Computed values

compound  space group  case  functional  remark  calculated VBM–CBM gap [eV]  measured
cubic Ru₂SiO₄  #227  -  r²SCANh  -  1.18  -
trigonal LiBa₂InTe₃  #156  -  r²SCAN+rVV10  -  1.59  -
LiZn3  P6/mmm  -  r2SCAN  -  0.00  -
orthorhombic BeAl₂Se₄  #62  -  r²SCAN+rVV10  -  2.24  -
WB6C6N6  R-3  -  HSE06  -  0.00  -
monoclinic AlO(OH) (aluminum oxide hydroxide)  #11  -  r2SCAN  -  6.49  -
rhombohedral CaAl₉Bi₂Sb₇Te  #160  -  HSE06  -  1.28  -
rhombohedral TlLuTe₂  #166  -  HSE06  -  0.99  -
orthorhombic Hf₂Zr₆Ta₂O₂₁  #46  -  HSE06  -  4.30  -
zinc-blende gallium monoarsenide  -  -  HSE06  -  1.45  band gap 1.4 eV (zincblende)
ScVO4  P2/c  -  r2SCAN  -  2.22  ScVO4 (I41/amd): optical gap 3.49 eV (77 K, lowest band of the luminescence excitation spectrum)
W4Re3Ir  Im-3m  -  r²SCANh  -  0.00  -
tetragonal Li₃TaTe₄  #121  -  r2SCAN  -  1.79  -
trigonal SrMgZnTeO₆  #147  -  HSE06  -  4.49  -
tetragonal Li₅Ag₃Mg₄Ge₄Te₁₆  #81  -  HSE06  -  1.61  -
trigonal BiMgZnAlTe₂  #156  -  G0W0 with spin-orbit coupling  -  0.87  -
tetragonal KN3  I4/mcm  -  r2SCAN  -  4.68  -
orthorhombic LiYSnTe₃  #44  -  HSE06  -  1.47  -
orthorhombic GeBPN₄  #24  -  r2SCAN  -  3.75  -
rhombohedral In₂S₃ (indium sulphide)  #160  -  r2SCAN  -  1.54  In2S3 (I41/amd): band gap 2.12 eV (powder, optical characterisation)
tetragonal ZnCN₂ (zinc carbodiimide)  #119  start: r²SCAN  GW (G0W0 from r²SCAN)  -  5.10  ZnCN2 (I-42d): band gap 4.32 eV (indirect gap)
rhombohedral BaW₆Br₁₁Cl₃  #146  -  r2SCAN  -  3.25  -
tetragonal NdDyBiO₄Cl  #99  -  HSE06  4f levels left out  2.98  -
monoclinic Be₂B₂O₅  #4  -  DD-r²SCANH  -  12.24  -
orthorhombic PbSc₂S₄  #62  -  r2SCAN  -  1.91  -
orthorhombic CsTiNbO₅  #62  -  HSE06+D3  -  4.47  -
NbMoO5  Cm  -  r²SCAN+U  -  1.47  -
LaInBi2  P21/m  -  r2SCAN  -  0.00  -
cubic Na₁₆In₄GeTe₁₂  #197  -  HSE06  -  1.88  -
Li6Cd5SnSb4  P1  -  HSE06  -  0.91  -
trigonal YPtAsO₆  #149  -  HSE06  -  4.24  -
Rb4Zn7Pb6Sb10  R3c  -  HSE06  -  0.33  -